Sr2ZnReO6 (I4/m): theory against experiment

### Lattice constant c
| source | value | notes |
|---|---|---|
| r2SCAN | 8.099 Å | calculated |
| expt. | 8.005 Å | neutron diffraction |

### Volume
| source | value | notes |
|---|---|---|
| PBE | 12.75 Å³/atom | calculated |
| PBEsol | 12.35 Å³/atom | calculated |
| r2SCAN | 12.4 Å³/atom | calculated |
| SevenNet-l3i5 (machine-learned potential) | 12.86 Å³/atom | calculated |
| expt. | 12.46 Å³/atom | diffraction |

### Lattice constant a
| source | value | notes |
|---|---|---|
| r2SCAN | 5.551 Å | calculated |
| expt. | 5.579 Å | diffraction |